Simulation summary

| Crystal | Space group | Theory | Result | experimental value |
|---|---|---|---|---|
| Cr2N | #162 | PBE | lattice parameter along the a axis 4.774 angstrom; c-axis lattice parameter 4.462 angstrom | a = 4.76, c = 4.438 Å (hexagonal) |
| BiTaO4 | Pnna | r²SCANh | lattice parameter along the a axis 5.643 angstrom; unit-cell parameter b 11.778 angstrom; c-axis lattice parameter 4.972 angstrom | a = 5.638, b = 11.773, c = 4.961 Å (diffraction, on the paper's own axes) |
| L12 Cu3Au | - | r²SCAN+D3 | lattice parameter along the a axis 3.707 angstrom | a = 3.74 Å (ordered cubic) |
| Pd2ZrIn | #225 | r²SCAN | lattice parameter along the a axis 6.589 angstrom | a = 6.553 Å (polycrystal, powder X-ray diffraction) |
| OsTe2 | #205 | vdW-DF2 | lattice parameter along the a axis 6.709 angstrom | a = 6.382 Å (pyrite type) |
| EuZn2P2 | #164 | optB88-vdW | lattice parameter along the a axis 4.089 angstrom; c-axis lattice parameter 6.848 angstrom | a = 4.087 Å (trigonal CaAl2Si2-type, experimental lattice parameter from earlier work) |
| monoclinic CrS | - | PBE+U | lattice parameter along the a axis 4.066 angstrom; unit-cell parameter b 5.911 angstrom; c-axis lattice parameter 6.344 angstrom; β angle 106.11 deg | - |
| C11b Hf2Cu | - | r²SCAN+D3 | lattice parameter along the a axis 3.143 angstrom; c-axis lattice parameter 11.080 angstrom | a = 3.164, c = 11.153 Å (C11b) |
| BaCuSF | #129 | PBE | lattice parameter along the a axis 4.124 angstrom; c-axis lattice parameter 9.108 angstrom | a = 4.123, c = 9.033 Å |
| InBr | Cmcm | r²SCAN0 | lattice parameter along the a axis 4.546 angstrom; unit-cell parameter b 12.559 angstrom; c-axis lattice parameter 4.640 angstrom | a = 4.46, b = 12.39, c = 4.73 Å (diffraction, on the paper's own axes) |
| GdAlO3 perovskite | - | BEEF-vdW | lattice parameter along the a axis 5.382 angstrom; unit-cell parameter b 7.530 angstrom; c-axis lattice parameter 5.302 angstrom | a = 5.29, b = 7.44, c = 5.25 Å (powder XRD, on the paper's own axes) |
| LaAl | #63 | AM05 | lattice parameter along the a axis 9.367 angstrom; unit-cell parameter b 7.686 angstrom; c-axis lattice parameter 5.662 angstrom | - |